r²SCAN+D3(BJ) predicts that carbon dioxide-I (+1.5% uniaxial strain along [110]) has a V/N of 14 A^3/atom. In the lab, unstrained CO2 (Pa-3) shows a volume of 14.82 Å³/atom (150 K, diffraction).
r²SCAN+D3(BJ) gives CH3Cl in Cmc2_1 a V/N of 11 A^3/atom.
HSE06 predicts that In3Ga4BP8 in P3m1 has a theoretical Eg of 0.4 eV.
r²SCAN gives IrPtNi4Si6 in Pmm2 a V/N of 12 A^3/atom.
PET-OMAD-S (machine-learned potential) predicts that La3Rh4Ge4 in Immm has a formation energy per atom of -0.9 eV atom⁻¹.
PBEsol predicts that Eu4MgZn3Ge4 in Imm2 has a ρ_calc of 7.155 g/cm^3, an average nearest-neighbor distance of 2.725 angstrom, a lattice constant a of 4.404 angstrom, a lattice constant b of 15.43 angstrom, a c lattice constant of 7.641 angstrom and a Eu-site bond length averaged over the 12 nearest neighbours of 3.195 angstrom.
PET-OMAD-S (machine-learned potential) gives Y4PAsSb2 in P2/m a bulk modulus K of 73 GPa.
r²SCAN predicts that cubic rubidium cadmium fluoride has a V/N of 17 A^3/atom.
r²SCAN gives YC (yttrium monocarbide) in Cmcm a density of states within about 0.2 eV of the Fermi energy of 0.405 states/eV per atom and a Fermi velocity averaged over the Fermi surface of 5.041 10⁵ m/s.
HSE06 gives Co3CuAl3 in R3m a density of states within about 0.2 eV of the Fermi energy of 0.327 states/eV per atom, a spin polarisation of the electronic states near the Fermi level of -29.04 % and a largest local spin magnetic moment μ_spin of 2.056 μB.
r²SCAN gives InGaTi5Sb7 in R3m a formation energy per atom of -0.1 eV atom⁻¹.
HSE06 predicts that Zr4N3 in C2/m has a V/N of 14 A^3/atom.